Computed values

crystal; symmetry; theory; remark; cell volume per atom [Å³ per atom]; experimental value
Mn3ReO6 (manganese rhenium oxide); P2_1/c; DFT (r2SCAN); "not the ground state; doubtful: the run may have ended in a false, metastable or unconverged electronic or spin state"; 10.1; -
RbCdBiCl6 (rubidium cadmium bismuth chloride); P312; PET-OMAD-S (machine-learned potential); -; 32.9; -
Ge2Hf3PZr3; P-62m; DFT (PBEsol); -; 18.7; -
AuAg2In intermetallic; I-4m2; DFT (PBEsol); -; 17.8; -
NbC; P-6m2; DFT (r2SCAN); -; 11.6; NbC (Fm-3m): volume 11.16 Å³/atom (diffraction)
Br4CsH2K; I422; PET-MAD-S 1.6 (machine-learned potential); -; 31.8; -
Fe7Co intermetallic; I4/mmm; DFT (PBEsol); -; 10.9; -
Cu2O2SSb2Se; P4mm; DFT (r2SCAN); -; 15.8; -